Simulation summary

| Formula | Symmetry | System | experiment | Method | Volume [A^3/atom] |
|---|---|---|---|---|---|
| WO2 (tungsten dioxide) | R3m, #160 | - | WO2 (P21/c): volume = 11.09 Å³/atom (diffraction) | r²SCAN+rVV10 | 11.3 |
| RbTeO3 | Cc, #9 | - | - | r²SCAN | 18.1 |
| MgNaK3P14 | P1, #1 | no spin | - | r²SCAN | 27.6 |
| Ca3SrSb4S8F4 | P1, #1 | - | - | r²SCAN+rVV10 | 21.2 |
| AlRe3O12 (aluminum perrhenate) | R3m, #160 | - | - | r²SCANh | 17.0 |
| Sc3O4 | Cmcm, #63 | - | - | PBEsol | 10.9 |
| Mn9Nd7O28 | Pm, #6 | - | - | r²SCAN+U | 11.7 |
| ZrCa4N3 | P21/m, #11 | - | - | r²SCAN | 19.5 |